First-principles data

rhombohedral Mg3Al2Se6 [R3], neutral selenium vacancy (site 1 of 4), 33-atom host supercell; HSEsol; theoretical widest gap near the Fermi level: 2.767 eV; theoretical gap between filled and empty levels: 2.767 eV
RbIn5S8 [C2/m], Br substituting for S (site 4 of 4), 1 in 16; DFT (r2SCAN); theoretical widest gap near the Fermi level: 1.804 eV; theoretical gap between filled and empty levels: 0.000 eV
orthorhombic Cd3Se2Te [Fdd2], neutral cadmium vacancy (site 2 of 3), 24-atom host supercell; r²SCAN+rVV10; theoretical widest gap near the Fermi level: 0.970 eV; theoretical gap between filled and empty levels: 0.970 eV
orthorhombic LaScO3, phosphorus-on-oxygen substitution (5-fold site), 8.33% P substitution; hybrid DFT (HSE06); theoretical widest gap near the Fermi level: 1.934 eV; theoretical gap between filled and empty levels: 1.170 eV; net spin moment of the cell: 1 μB; largest spin moment on one atom: 0.476 μB; vs measured: undoped LaScO3 (Pnma): band gap 6.0 eV (onset of optical conductivity)
Sc2InN3 [P2/m], Ga substituting for In, 1 in 4; DFT (r2SCAN); theoretical widest gap near the Fermi level: 1.205 eV; theoretical gap between filled and empty levels: 1.205 eV
hexagonal KAs4O6Br [P6/mmm]; r²SCAN+D3(BJ)-ATM; theoretical widest gap near the Fermi level: 3.604 eV; theoretical gap between filled and empty levels: 3.604 eV
orthorhombic FrAgS [Cmcm]; r²SCAN50; theoretical widest gap near the Fermi level: 5.078 eV; theoretical gap between filled and empty levels: 5.078 eV
tetragonal Cs2SbOF5 [I4mm]; hybrid DFT (HSE06); theoretical widest gap near the Fermi level: 5.020 eV; theoretical gap between filled and empty levels: 5.020 eV